Computed values

* L12 Cu3Pd (space group Pm-3m): PET-MAD-S 1.6 (machine-learned potential) mean atomic volume 12.4 Å^3/atom [experimental value: volume 12.56 Å³/atom (diffraction)]
* tetragonal ZnZr2La (space group P4/mmm): MS-PBEl DOS near EF (about ±0.2 eV) 0.667 states/eV per atom, mean Fermi speed 3.428 10⁵ m/s
* tetragonal OsRbCsO4 (space group I-4): SCAN+rVV10 conduction-band effective mass 3.17 m_0
* Mg3Cu2 (space group P-3m1): SCAN DOS near EF (about ±0.2 eV) 0.442 states/eV per atom
* La2NiRhGe6 (space group Amm2): HSE DOS near EF (about ±0.4 eV) 0.264 states/eV per atom, isotropic shear modulus μ (Hill approximation) 52.02 GPa, modulus of elasticity (Hill average) 133.8 GPa, highest Γ-point phonon frequency of the simulation cell 263.0 1/cm, isotropic Poisson ratio (VRH) 0.286, speed of sound (longitudinal, polycrystalline) 4.781 km/s
* MgCu2SiSTe3 (space group Cm): r²SCAN direction-averaged hole mass mh (harmonic mean) 0.374 m_0
* HgZnTe2 (space group P3m1): HSE computed smallest valence-to-conduction band gap at the same k-point 0.692 eV
* triclinic Zn2Cd4Se2Te3S (space group P1), +1% biaxial strain parallel to (100): HSE lowest q = 0 optical phonon frequency ν_opt (minus sign if imaginary) 37.86 1/cm
* cubic Cu5Sr (space group F-43m), at the lattice parameters of SrAu5: r²SCAN mean nearest-neighbour distance 2.845 Å, average distance from the Cu site to the atoms in its nearest-neighbour shell 2.994 Å
* orthorhombic Ti2WTaSi4 (space group Pmm2): HSE DOS near EF (about ±0.2 eV) 0.328 states/eV per atom
* Nb2Ga (space group I4/mmm): r²SCAN+SOC mean atomic volume 17.1 Å^3/atom
* tetragonal NiRh2LaB (space group P4/mmm), at the lattice parameters of ScRh2NiB: LDA total magnetic moment per atom 0.00 μB/atom